{"formula": "Ga2CS", "sg": "R3m", "case": "(11-20) facet, 5.3 Å slab", "xc": "DFT (PBE)", "calculated smallest direct gap [eV]": 0.492}
{"formula": "TiZrSi2", "sg": "Pmc2_1", "xc": "optB88-vdW", "density of states within about 0.2 eV of the Fermi level [states/eV per atom]": 0.310}
{"formula": "Ta2O5", "sg": "Cmmm", "case": "(010) facet, 12.9 Å slab", "observed": "Ta2O5 (phase not stated): electron affinity 3.3 eV", "xc": "r2SCAN meta-GGA", "electron affinity [eV]": 4.48}
{"formula": "SiGeO4", "sg": "C222_1", "xc": "DFT-LDA", "calculated band gap [eV]": 4.25}
{"formula": "InSc2Y3N6", "sg": "Cm", "xc": "DFT (PBEsol)", "mean electron mass [m_e]": 0.23}
{"formula": "TaSi2", "sg": "I4/mmm", "case": "(101) facet, 9.1 Å slab", "xc": "r2SCAN meta-GGA", "density of states within about 0.2 eV of the Fermi level [states/eV per atom]": 0.480}
{"formula": "In2GaAsSb2", "sg": "P3m1", "case": "(11-20) surface, 4.4 Å film", "xc": "DFT (PBE)", "remark": "doubtful: it includes the strain energy of another functional's geometry", "surface energy [J/m2]": 0.30}
{"formula": "ZnMgCd2S3Te", "sg": "Pm", "case": "neutral sulfur interstitial, 32-atom simulation cell", "xc": "DFT (PBEsol)", "calculated widest gap near the Fermi level [eV]": 0.875, "calculated gap between filled and empty levels [eV]": 0.875}
{"formula": "AlB2-type ZrB2", "observed": "volume 10.18 Å³/atom (diffraction)", "xc": "DFT (PBEsol)", "volume [Å³/atom]": 10.1}
{"formula": "1T-TiSe2", "sg": "P-3m1", "observed": "a = 3.54 Å (CdI2 type), density 5.26 g/cm³ (hexagonal)", "xc": "r2SCAN+D3(BJ)", "lattice constant a [Å]": 3.535, "lattice constant c [Å]": 6.035, "density [g/cm³]": 5.233, "mean distance to the nearest neighbour [Å]": 2.546, "mean spacing of the layers [Å]": 6.035}
{"formula": "NbTaNa2O6", "sg": "P4/m", "xc": "MACE-MPA-0 (machine-learned potential)", "volume [Å³/atom]": 12.4}
{"formula": "Ni3Pt3Sb2", "sg": "P-4m2", "case": "neutral missing platinum atom (next to 6 Ni, 2 Pt and 4 Sb), 32-site supercell, all Δμ = 0 relative to the elemental phases", "xc": "DFT (PBEsol)", "defect formation energy [eV]": 0.44}
{"formula": "ZrHf4Se10", "sg": "C2/m", "case": "nanosheet, layer number N = 1", "xc": "r2SCAN+D3(BJ)", "ionization energy [eV]": 5.91}
{"formula": "NbTa", "sg": "P2_1/m", "case": "(100) facet, 5.6 Å slab", "xc": "DFT (PBEsol)", "work function [eV]": 3.95}
{"formula": "TiSSe", "sg": "P3m1", "case": "nanosheet, 2L", "xc": "r2SCAN meta-GGA", "density of states within about 0.2 eV of the Fermi level [states/eV per atom]": 0.186}
{"formula": "NiPdGeSi", "sg": "Pmc2_1", "xc": "DFT (PBE)", "density of states within about 0.2 eV of the Fermi level [states/eV per atom]": 0.295}